When Na2NiIrO4 [P2/m] is calculated with HSE06, the theoretical E_g is 1.49 eV.
When BiPdLa [P63mc, No. 186] is calculated with HSE06, the theoretical E_g is 0.00 eV. Measurements on BiPdLa (F-43m) find a band gap of 0.05 eV (polycrystal, thermal activation of resistivity above room temperature).
We ran HSE06 on Ta2PuK2O7 [I4/mmm, No. 139] and found that its theoretical E_g is 0.00 eV.
When beta-SbO2 [C2/c, No. 15] is calculated with GW (G₀W₀@r²SCAN), the theoretical E_g is 4.14 eV. Experiment gives SbO2 (Pna21) a band gap of 3.26 eV (powder, UV-vis absorption at room temperature).
When RuRbHCl6 [P-1, No. 2] is calculated with HSE06, the theoretical E_g is 1.66 eV.
When BiAuNa2 [Cmcm, No. 63] is calculated with HSE06, the theoretical E_g is 0.65 eV.
When K2SeI2Br4 [I4/m] is calculated with HSE06, the theoretical E_g is 2.18 eV.
When NaC10NF14 [P-1] is calculated with HSE06, the theoretical E_g is 5.11 eV.
We ran r2SCAN on Rh3InO6 [Cmmm, No. 65] and found that its theoretical E_g is 0.00 eV.
When Ag2Hg7P8Br6 [C2/m] is calculated with HSE06, the theoretical E_g is 1.53 eV.
When MoSr2Na2O6 [C2/m, No. 12] is calculated with HSE06, the theoretical E_g is 4.02 eV.
We ran r2SCAN on Ga2CuLa [Cmcm, No. 63] and found that its theoretical E_g is 0.00 eV.
When V2RhS4 [C2/m, No. 12] is calculated with HSE06, the theoretical E_g is 0.00 eV.
When Au3PdCa4 [Pmm2, No. 25] is calculated with r2SCAN, the theoretical E_g is 0.00 eV.
When MoV2TiO6 [R3, No. 146] is calculated with r²SCAN+U, the theoretical E_g is 0.88 eV.
When MoBiO4 [Cmcm, No. 63] is calculated with HSE06, the theoretical E_g is 0.00 eV.